First-principles data

| Formula | Symmetry | Case | Functional | Remark | Highest Γ-point phonon frequency [cm^-1] | observed |
|---|---|---|---|---|---|---|
| cubic strontium fluoride | Fm-3m, #225 | - | LDA | without LO-TO splitting | 301 | highest zone-centre phonon = 383 cm⁻¹ (fluorite, 300 K) |
| GaPb2BiO6 | Fm-3m, #225 | - | SevenNet-l3i5 (machine-learned potential) | without LO-TO splitting | 694 | - |
| Si5Ge7 | P3, #143 | - | GFN1-xTB (tight binding) | without LO-TO splitting | 407 | - |
| ScMg2Se3F | P-6m2, #187 | +3% isotropic strain within the (0001) plane | PBEsol | without LO-TO splitting | 331 | - |
| Y3ScIn4B4N12 | P3m1, #156 | - | PET-MAD-S 1.6 (machine-learned potential) | without LO-TO splitting | 1057 | - |
| ordered Sn0.5Ge0.5O2 | - | isolated sheet, uniaxially strained by +0.8% along a shortest lattice vector | PET-MAD-S 1.6 (machine-learned potential) | without LO-TO splitting | 630 | - |
| BiSbSe2Te | - | isolated sheet | PET-OMat-S (machine-learned potential) | without LO-TO splitting | 177 | - |
| ordered In0.5Ga0.5N | Pmc21, #26 | +1.5% [010] uniaxial strain, lateral dimensions fixed | GFN1-xTB (tight binding) | without LO-TO splitting | 449 | - |
| brucite MgH2O2 | P-3m1 | +4.5% shear strain between [0001] and [1-100] | PBE+D3(BJ) | without LO-TO splitting | 3749 | unstrained MgH2O2 (brucite, P-3m1): highest zone-centre phonon = 3698 cm⁻¹ (A2u O-H stretching mode, IR-active) |
| alpha-TiPd | - | - | PBE | without LO-TO splitting | 234 | - |
| Ti4CN3 | Pm-3m, #221 | pressure: 2.5 GPa | PET-MAD-S 1.6 (machine-learned potential) | without LO-TO splitting | 578 | - |
| ordered MoSe1.5Te0.5 | P3m1, #156 | -0.75% isotropic strain within the (0001) plane | PBE+D3(BJ) | without LO-TO splitting | 345 | - |
| Sn3PtS8 | R-3m, #166 | +0.8% isotropic strain within the (0001) plane | vdW-DF | without LO-TO splitting | 305 | - |
| GeSi11 | Cm | - | Tersoff (force field) | without LO-TO splitting | 531 | - |
| PdAg3Au2Sn2 | Pm, #6 | - | PET-OMat-S (machine-learned potential) | without LO-TO splitting | 148 | - |
| HfSiGe2 | R3m | - | PET-MAD-S 1.6 (machine-learned potential) | without LO-TO splitting | 345 | - |
| Fe3Co4Ni2Si3 | P-3m1, #164 | - | MACE-MPA-0 (machine-learned potential) | without LO-TO splitting | 288 | - |
| MgZnO2 | P3m1 | +0.8% biaxial strain in the (0001) plane | PBE | without LO-TO splitting | 510 | - |
| ZrTiGe4O12 | C2, #5 | - | rigid-ion Morse (force field) | without LO-TO splitting | 1036 | - |
| BC8 germanium | - | pressure: 4 GPa | Tersoff (force field) | without LO-TO splitting | 313 | Ge (diamond type, Fd-3m) at ambient pressure: highest zone-centre phonon = 301 cm⁻¹ (Raman scattering) |
| chalcopyrite copper gallium telluride | - | +0.8% isotropic strain within the (001) plane | PET-OMAD-S (machine-learned potential) | without LO-TO splitting | 200 | - |
| Al2NP | R3m, #160 | +1% [1-100] uniaxial strain, lateral dimensions fixed | LDA | without LO-TO splitting | 647 | - |
| CaSnS3 | R3m, #160 | - | PET-OMat-S (machine-learned potential) | without LO-TO splitting | 294 | - |
| Sn3MgO4 | Amm2 | +1.6% biaxial strain in the (001) plane, other dimensions held | PBE+D3(BJ) | without LO-TO splitting | 540 | - |
| ordered In0.5Ga0.5P | P3m1, #156 | -1.5% isotropic strain within the (0001) plane | MACE-MPA-0+D3(BJ) (machine-learned potential) | without LO-TO splitting | 371 | unstrained In0.5Ga0.5P (alloy, F-43m): highest zone-centre phonon = 372 cm⁻¹ (infrared transmission) |
| Ag2MnSi | Fm-3m, #225 | - | PBEsol | without LO-TO splitting | 188 | - |
| B1 yttrium monotelluride | - | - | LDA | without LO-TO splitting | 182 | - |
| zinc metastannate | R32, #155 | - | rigid-ion Morse (force field) | without LO-TO splitting | 771 | - |
| C16 Zr2Rh | - | -2.25% isotropic strain within the (001) plane | PBEsol | without LO-TO splitting | 211 | - |
| MnZr2MoB8 | Pmmm, #47 | - | PET-OMat-S (machine-learned potential) | without LO-TO splitting | 808 | - |
| Sn5Ge3Pb4 | P3m1 | - | MACE-MPA-0 (machine-learned potential) | without LO-TO splitting | 178 | - |
| Ta2WC3 | P-3m1, #164 | - | PET-OMat-S (machine-learned potential) | without LO-TO splitting | 640 | - |